First-principles data

formula; symmetry; system; theory; remark; result; experimental value
In4AlSbP4; Imm2; -; r²SCAN+D3(BJ); -; ΔHf -0.36 eV/atom; -
LaYPd2O5; Pm; -; SevenNet-0 (machine-learned potential); -; cell volume per atom 13.6 Å3/atom; -
TeO2; Fdd2; -; DFT-HSE06; -; maximum first-shell bond length around oxygen 2.113 Å; -
ScTiCu4ZnAl; P4/mmm; -; LAK; -; density of states within about 0.2 eV of the Fermi energy 0.349 states/eV per atom; -
SbScSe; #129; +4.5% uniaxial strain along [001], other dimensions held; MACE-MPA-0 (machine-learned potential); -; "strain energy Es 13.88 meV per atom; uniaxial tensile stress (negative in compression) 3.705 GPa"; -
CaRbSb; #129; -; DFT-PBEsol; without LO-TO splitting; highest-frequency Γ mode without LO–TO splitting 198 cm^-1; -
defect stannite Ga2Se4Zn; -; -; PET-OMat-S+D3(BJ) (machine-learned potential); -; cell volume per atom 23.6 Å3/atom; -
Pb3S2Sn2Te3; #8; -; PET-MAD-S 1.6 (machine-learned potential); -; ΔHf -0.46 eV/atom; -
MgSc2Te4; #166; -; rVV10; -; ΔHf -1.04 eV/atom; -
Al6As5GaP2; #160; -; PET-MAD-S 1.6 (machine-learned potential); -; "G_VRH 41.67 GPa; E_VRH 104.5 GPa; elastic stiffness c11 134.8 GPa; elastic stiffness c12 43.13 GPa; elastic stiffness c13 34.19 GPa; elastic stiffness c33 144.5 GPa"; -
ordered In0.5Ga0.5Sb0.5As0.5; #9; -; r²SCAN+SOC; -; ΔHf -0.31 eV/atom; -
InAl4P3Bi2; R3m; -; DFT-PBEsol; without LO-TO splitting; highest-frequency Γ mode without LO–TO splitting 414 cm^-1; -
MgO6P2; #162; -; r²SCAN+D3(BJ)-ATM; -; ΔHf -2.44 eV/atom; -
Ca3MgTe4; P-43m; -; DFT-r2SCAN; -; "mass density 3.265 g cm⁻³; mean nearest-neighbour distance 2.916 Å; a 6.932 Å; average nearest-neighbor distance around Mg (CN = 4) 2.827 Å; average nearest-neighbor distance around Ca (CN = 4) 3.064 Å"; -
CGe2; #119; -; GFN1-xTB (tight binding); -; cell volume per atom 16.1 Å3/atom; -
GaInLaY; #216; -; DFT-PBEsol; -; "lowest zone-centre optic mode frequency (negative when imaginary) 121.8 cm^-1; electron-phonon coupling strength λ 0.288; electronic MFP λe (T = 300 K) 8.405 nm"; -
As2AuBa2Li; #187; -2% biaxial strain in the (10-10) plane; PET-OMat-S (machine-learned potential); -; lowest zone-centre optic mode frequency (negative when imaginary) 59.46 cm^-1; -
Pt2RhZn; Pmm2; -; DFT-PBEsol; -; cell volume per atom 14.2 Å3/atom; -
Mg2Pd3Sb; P-3m1; +2.4% biaxial strain in the (0001) plane, other dimensions held; DFT-PBEsol; -; "density of states within about 0.2 eV of the Fermi energy 0.348 states/eV per atom; average of the two in-plane principal stresses (tension taken as positive) 5.742 GPa"; -
C15 Cr2Nb; -; -; MS2; -; cell volume per atom 13.7 Å3/atom; volume = 14.13 Å³/atom (diffraction)
S5SeTiZr2; #8; -; vdW-DF-cx; doubtful; electron band mass 0.62 mₑ; -
AlAs2GaInP; #8; -; DFT (LDA); -; energy relative to the composition-weighted average of Ga2AlPAs2 and In2AlPAs2 in their Cm forms 2.001 meV per atom; -
Cu2IrZn; #139; -; DFT-PBEsol; -; "density of states within about 0.2 eV of the Fermi energy 0.605 states/eV per atom; average Fermi velocity 3.957 10⁵ m/s; G_VRH 54.19 GPa; E_VRH 149.0 GPa; elastic stiffness c11 239.7 GPa; elastic stiffness c12 175.1 GPa"; -
ordered FrCs0.5K1.5Cl3; #12; on the lattice of Fr2CsK3Br6; DFT-PBEsol; -; "lowest zone-centre optic mode frequency (negative when imaginary) 29.84 cm^-1; ⟨ε∞⟩ 2.354; isotropically averaged refractive index n(λ → ∞) 1.534"; -